How well do first-principles methods describe TmPt2 (Fd-3m)?

### Lattice constant a
| source | value | notes |
|---|---|---|
| optB86b-vdW | 7.592 Å | calculated |
| PBE | 7.643 Å | calculated |
| r²SCAN+D3 | 7.55 Å | calculated |
| PBEsol | 7.542 Å | calculated |
| rev-vdW-DF2 | 7.597 Å | calculated |
| HSE06 | 7.583 Å | calculated |
| r²SCANh | 7.564 Å | calculated |
| vdW-DF2 | 7.866 Å | calculated |
| rVV10 | 7.719 Å | calculated |
| LDA | 7.482 Å | calculated |
| r2SCAN | 7.585 Å | calculated |
| SCAN | 7.513 Å | calculated |
| MS2 | 7.529 Å | calculated |
| PBE0 | 7.589 Å | calculated |
| lab | 7.556 Å | MgCu2 type (C15) |

### Volume
| source | value | notes |
|---|---|---|
| rev-vdW-DF2 | 18.27 Å³/atom | calculated |
| vdW-DF2 | 20.28 Å³/atom | calculated |
| optB86b-vdW | 18.23 Å³/atom | calculated |
| r²SCAN+D3 | 17.93 Å³/atom | calculated |
| LDA | 17.45 Å³/atom | calculated |
| r2SCAN | 18.19 Å³/atom | calculated |
| AM05 | 17.79 Å³/atom | calculated |
| PBE0 | 18.21 Å³/atom | calculated |
| revPBE+D3 | 17.8 Å³/atom | calculated |
| PBEsol | 17.87 Å³/atom | calculated |
| HSE06 | 18.17 Å³/atom | calculated |
| r²SCANh | 18.03 Å³/atom | calculated |
| MS2 | 17.78 Å³/atom | calculated |
| PBE | 18.61 Å³/atom | calculated |
| lab | 17.97 Å³/atom | diffraction |